At the mBJ level, CuBS₂ (space group No. 4) (+1.5% uniaxial strain along [001], other dimensions held) shows a theoretical smallest direct gap of 1.532 eV. When CuBS2 (I-42d) is measured, the optical gap is 3.61 eV (at an unstated temperature, by diffuse reflectance, on a powder).
At the BEEF-vdW level, manganese mononitride (space group No. 139) shows a net magnetic moment of 0.0 μB per atom.
According to WC, Sn₂BiScSe₂S₃ (space group No. 8) has a theoretical band gap of 0.6 eV.
According to r2SCAN+D3(BJ), BeLi₂F₄ (space group No. 121) has a hole mass (harmonic mean over directions) of 2.031 m_e.